{"formula": "NaCaSb", "sg": "F-43m", "xc": "r2SCAN meta-GGA", "r2SCAN electronic dielectric constant": 6.04}
{"formula": "strontianite (SrCO₃)", "xc": "r2SCAN meta-GGA", "r2SCAN electronic dielectric constant": 2.64}
{"formula": "chalcopyrite MgSiP₂", "xc": "r2SCAN meta-GGA", "r2SCAN electronic dielectric constant": 7.71, "measured": "electronic permittivity = 7.423 (single crystal, in the basal plane, ellipsometry)"}
{"formula": "Hg₄OF₆", "sg": "Fd-3m", "xc": "r2SCAN meta-GGA", "r2SCAN electronic dielectric constant": 4.34}
{"formula": "SiTeS", "sg": "R-3", "xc": "r2SCAN meta-GGA", "r2SCAN electronic dielectric constant": 4.72}
{"formula": "TaGaSr₂O₆", "sg": "I4/m", "xc": "r2SCAN meta-GGA", "r2SCAN electronic dielectric constant": 4.17}
{"formula": "LaSeBr", "sg": "Pbca", "xc": "r2SCAN meta-GGA", "r2SCAN electronic dielectric constant": 5.29}
{"formula": "CaHgO2", "sg": "R-3m", "xc": "r2SCAN meta-GGA", "r2SCAN electronic dielectric constant": 3.92}